DFT results

r2SCAN meta-GGA gives AgCuSiTe3 (space group Cc) a mean atomic volume of 28.0 Å³ per atom.
r2SCAN meta-GGA gives lead aluminate (space group #4) a mean atomic volume of 14.1 Å³ per atom. In the lab, PbAl2O4 (P1) shows a volume of 14.14 Å³/atom (diffraction).